{"compound": "Be2CuAlTe4", "space_group": "I-42m, tetragonal", "system": "at 3 GPa", "method": "r²SCAN", "remark": "without LO-TO splitting", "highest zone-center phonon [cm-1]": 492}
{"compound": "CsKCd2As2", "space_group": "P4mm", "method": "GGA-PBEsol", "shear modulus (Hill average) [GPa]": 13.38, "Young's modulus (Hill average) [GPa]": 33.41, "elastic constant C11 [GPa]": 61.52, "elastic constant C12 [GPa]": 9.97, "elastic constant C13 [GPa]": 12.25}
{"compound": "BiPTe", "space_group": "C2/m", "system": "at 1 GPa", "method": "rev-vdW-DF2", "remark": "doubtful", "density of states within about 0.2 eV of the Fermi level [states/eV per atom]": 0.522}
{"compound": "ZrAuAl", "space_group": "F-43m", "system": "+2% biaxial strain in the (001) plane", "method": "EAM (force field)", "energy relative to the unstrained cell [meV/atom]": 0.512, "mean in-plane stress, positive in tension [GPa]": 0.287}
{"compound": "Cu2CdSiS3Se", "space_group": "Cm, monoclinic", "method": "MACE-MPA-0 (machine-learned potential)", "shear modulus (Hill average) [GPa]": 24.29, "Young's modulus (Hill average) [GPa]": 64.79, "Poisson's ratio (Hill average)": 0.334, "longitudinal speed of sound in a polycrystal [km/s]": 4.663, "transverse speed of sound in a polycrystal [km/s]": 2.328, "elastic Debye temperature [K]": 284.1}
{"compound": "MnPbO3", "space_group": "R-3", "method": "mBEEF", "remark": "doubtful: it includes the strain energy of another functional's geometry", "formation energy [eV/atom]": -1.81}
{"compound": "Ti2CrMo3", "space_group": "R-3m, rhombohedral", "method": "HSEsol", "volume [Å³/atom]": 15.3}
{"compound": "ScNiCuAl", "space_group": "F-43m, cubic", "method": "r²SCAN", "formation energy [eV/atom]": -0.52}
{"compound": "LiAlS2", "space_group": "I-42d", "method": "r²SCAN", "density [g/cm³]": 2.056, "mean distance to the nearest neighbour [Å]": 2.305, "lattice constant a [Å]": 5.569, "lattice constant c [Å]": 10.21, "mean distance from the Li site to its 4 nearest neighbours [Å]": 2.440}
{"compound": "PtN2", "space_group": "Pa-3", "system": "+1.5% uniaxial strain along [001], other dimensions held", "method": "r²SCAN", "energy relative to the unstrained cell [meV/atom]": 4.766, "uniaxial stress, positive in tension [GPa]": 10.63}
{"compound": "iridium triantimonide", "space_group": "Im-3, cubic", "system": "-1.6% biaxial strain in the (111) plane", "method": "GGA-PBEsol", "volume [Å³/atom]": 24.5, "experimental value": "unstrained IrSb3 (Im-3): volume 24.73 Å³/atom (diffraction)"}
{"compound": "LaNiGe", "space_group": "I41md, tetragonal", "method": "PET-OMat-S (machine-learned potential)", "shear modulus (Hill average) [GPa]": 23.60, "Young's modulus (Hill average) [GPa]": 64.81, "elastic constant C11 [GPa]": 110.5, "elastic constant C12 [GPa]": 61.19, "elastic constant C13 [GPa]": 76.78, "elastic constant C33 [GPa]": 120.7}
{"compound": "ZrCu2Ni2Ga", "space_group": "Imm2, orthorhombic", "system": "+1% biaxial strain in the (001) plane, other dimensions held", "method": "vdW-DF", "density of states within about 0.2 eV of the Fermi level [states/eV per atom]": 0.730}
{"compound": "Ti4Al3", "space_group": "I4/mmm, tetragonal", "system": "on the lattice of V4Al3", "method": "HSE", "theoretical band gap [eV]": 0.00}
{"compound": "ordered Ga0.2Al0.8As", "space_group": "I-4m2, tetragonal", "method": "GFN1-xTB (tight binding)", "volume [Å³/atom]": 22.1}
{"compound": "YZnSbS", "space_group": "R-3m, rhombohedral", "method": "r2SCAN+D3(BJ)", "lowest optical phonon at the zone centre (negative if imaginary) [cm⁻¹]": 35.54}
{"compound": "YAsSe4", "space_group": "P-1, triclinic", "system": "at 0.5 GPa", "method": "rVV10", "lowest optical phonon at the zone centre (negative if imaginary) [cm⁻¹]": 45.53}
{"compound": "Rb2PtS2", "space_group": "Immm, orthorhombic", "method": "GGA-PBEsol", "remark": "without LO-TO splitting", "highest zone-center phonon [cm-1]": 349}
{"compound": "ordered Hf0.5Ti0.5Fe2", "space_group": "F-43m, cubic", "method": "AM05", "remark": "doubtful", "volume [Å³/atom]": 12.9}
{"compound": "Cd2BeSSe2", "space_group": "P3m1, trigonal", "method": "MACE-MPA-0 (machine-learned potential)", "remark": "without LO-TO splitting", "highest zone-center phonon [cm-1]": 538}
{"compound": "BaIr2Sn2", "space_group": "I4/mmm, tetragonal", "method": "r²SCAN", "lattice constant a [Å]": 4.472, "lattice constant c [Å]": 12.03, "density [g/cm³]": 10.48, "mean distance to the nearest neighbour [Å]": 2.809}
{"compound": "Ca2PdH4", "space_group": "I4/mmm", "method": "DFT-LDA", "volume [Å³/atom]": 11.4}
{"compound": "HfAu2Cu", "space_group": "P4/mmm, tetragonal", "method": "mBEEF", "volume [Å³/atom]": 16.3}
{"compound": "WRuIrCo", "space_group": "Pmmm, orthorhombic", "method": "GGA-PBEsol", "resistivity at 300 K [μΩ cm]": 9.8}